Calculated properties

La3BiO7 (Cmcm) | r2SCAN meta-GGA | lattice thermal conductivity along the a axis at room temperature from the Boltzmann transport equation with r2SCAN: 2.43 W/mK | κ_lat,b (300 K, BTE, r2SCAN): 3.05 W/mK | κ_L,c(300 K) from DFT (r2SCAN) + phonon BTE: 4.10 W/mK | MFP below which phonons contribute 50% of κ_lat at room temperature (r²SCAN, BTE): 37.7 nm | isotropic average of the lattice thermal conductivity tensor at room temperature without isotopic disorder (phonon Boltzmann equation, r2SCAN meta-GGA): 3.20 W/mK | fractional four-phonon contribution to the inverse lifetime of heat-carrying phonons at room temperature from Boltzmann transport theory at the r2SCAN level: 16.6 %
Sr3NdGe4O12 (Im-3m) | r2SCAN+rVV10 | G-modulus: 123 GPa | Young's modulus: 304 GPa
rhombohedral indium sulfoiodide (R3m) | HSE06 hybrid DFT | HSE06 minimum same-k energy spacing from the lowest conduction band to the next near the conduction band minimum (up to 5 eV): 2.88 eV | limited density-of-states mass m_d for electrons with the HSE06 hybrid functional: 0.90 mₑ
rhombohedral Y6Sc7Te14 (R-3), wavelength: 633, thickness: 10 | r2SCAN meta-GGA | CIELAB b*: -20 | C*: 20 | α_sol (flat surface): 54 % | visible light transmittance of a film 10 nm thick: 78 % | photon-energy span of the hyperbolic band: 0.00 eV | ΔR between polarizations at 633 nm: 3 points
tetragonal CuAlSi2As4 (I-42m), (2 1 1)-oriented surface | r2SCAN meta-GGA | specific surface energy: 0.79 J/m^2
Zn4Se3S (P-43m) | r2SCANh, of the electrons alone, at long wavelengths | optical anisotropy Δn: 0.000 | index of refraction: 2.411
orthorhombic Bi2Sb (Imma) | r2SCAN+rVV10 | V/N: 34.1 A^3/atom
rhombohedral perovskite lanthanum gallate | r2SCANh | V/N: 11.7 A^3/atom [measured: volume 11.91 Å³/atom (diffraction)]
monoclinic Ba2SrMoO6 (P21/c), element: Sr | r2SCAN+U, harmonic | r2SCAN+U frequency of the lowest zone-center optical mode (imaginary reported as negative): 43 cm-1 | r2SCAN+U wavenumber of the highest optical mode at Γ excluding the non-analytical term: 781 cm-1 | minimum phonon frequency over cell-doubling q-points calculated with r2SCAN+U (negative values indicate imaginary modes): 32 cm-1 | wavenumber of the largest imaginary mode at the r²SCAN+U level (written as negative, 0 if absent): 0 cm-1 | highest lattice vibrational frequency from r2SCAN with a Hubbard U correction: 781 cm-1 | average phonon frequency (r2SCAN+U): 278 cm-1
orthorhombic BeAsP (Pna21) | r2SCAN meta-GGA | e-ph coupling parameter for 0.1 doped holes per atom using the r²SCAN functional: 0.92 | ω_log (r2SCAN, 0.1 holes/atom): 20.0 meV | superconducting T_c from an anisotropic r2SCAN calculation at a hole concentration of 0.1 per atom: 14.7 K | r2SCAN superconducting transition temperature at a doping of 0.1 holes per atom: 13.6 K
trigonal LiLuAl4C4 (P-3m1) | HSE06 hybrid DFT | calculated electronic band gap: 0.93 eV
BaAgSeF (P4/nmm) | r2SCAN meta-GGA | density ρ: 6.33 g/cc | E_hull (compound itself excluded from the hull): -55 meV per atom | cohesive energy per atom: 4.36 eV per atom